DFT results

At the GGA-PBE level, Co3PtPd8Ni4 in R3m shows a total magnetic moment per atom of 0.68 μB per atom.
According to GGA-PBE, Fe2Ni3 in R-3m (-0.75% biaxial strain in the (0001) plane) has a total magnetic moment per atom of 1.36 μB per atom. Experimentally, unstrained Fe0.4Ni0.6 (alloy, Fm-3m) has a saturation moment per atom of 1.5 μB (magnetisation).